- (11-20) ordered Mg0.5Zn0.5Se surface (No. 156), 6.1 Å thick: HSE06@PBE ionization energy 6.61 eV
- (11-20) lanthanum lutetium oxide surface (No. 156), 7.5 Å thick: LAK ionization energy 4.44 eV
- (001) rock-salt scandium(III) nitride surface, 6.8 Å thick: PBE ionization energy 3.50 eV
- (100) Ga2Al2P3Cl3 surface (No. 5), 15.4 Å thick: PBEsol ionization energy 5.58 eV
- ordered GaSe0.5S0.5 (No. 156), sheet, 3L: PBE+D3(BJ) (remark: doubtful) ionization energy 5.90 eV
- In4AlN2Sb3 (R3m), (11-20) surface, 8.3 Å film: PBE ionization energy 4.49 eV
- ordered Hf0.5Zr0.5SSe, sheet: HSE06 ionization energy 6.40 eV
- (110) magnesium monoxide surface, 4.5 Å thick: HSE06@PBE ionization energy 5.74 eV; vs measured: MgO (Fm-3m): ionisation energy = 6.7 eV (MIES)
- ZrS2 (P21/c), (001) surface, 12.4 Å film: PBEsol ionization energy 5.44 eV; vs measured: ZrS2 (P-3m1): ionisation energy = 6.9 eV (single crystal, (001) face, photoemission threshold)
- 4H-SnS2 (P63mc), sheet, 4 layers: PBE+D3 (remark: doubtful) ionization energy 6.59 eV; vs measured: SnS2 (P-3m1): ionisation energy = 6.44 eV (single crystal, 300 K, slight surface contamination, possible band bending, XPS)
- (10-10) wurtzite zinc monoselenide surface, 14.0 Å thick: HSE06@PBE ionization energy 6.33 eV; vs measured: ZnSe (F-43m): ionisation energy = 6.82 eV (vacuum-cleaved surface)
- orthorhombic InS (Pnnm), (001) surface, 3.9 Å film: PBE+D4 ionization energy 5.53 eV
- zinc monosulfide, (10-10) film, ≈10 Å thick, S → O substitution at the outermost S sites: LDA ionization energy 6.03 eV
- WSSe (No. 160), sheet, 1L nanosheet: PBE+D3(BJ) (remark: doubtful) ionization energy 5.73 eV
- Mo3S4Se2, sheet: LDA (remark: doubtful) ionization energy 5.73 eV
- WSeTe (No. 186), sheet, 3L: PBE+rVV10L (remark: doubtful) ionization energy 5.34 eV